Simulation summary

Experiment gives BaZrS3 (distorted perovskite, Pnma) a band gap of 1.85 eV (ceramic, optical measurement). Within WC, barium zirconium sulfide (space group Cmmm) is found to have a computed minimum direct energy gap of 0.581 eV.
Within optB88-vdW, Cd₂AsI (space group I-42d) (at p = 1 GPa) is found to have a computed minimum direct energy gap of 0.585 eV.
When Ga2O3 (β, C2/m) is measured, the smallest direct gap is 4.9 eV (ARPES). Within hybrid DFT (HSE06), gallium oxide (space group Pnnm) is found to have a computed minimum direct energy gap of 3.422 eV.
Hf₃PtS₃Se₅ (space group P3m1) (+2% equibiaxial strain in (0001), other strain components zero) was studied in rev-vdW-DF2, where its computed minimum direct energy gap equals 0.937 eV.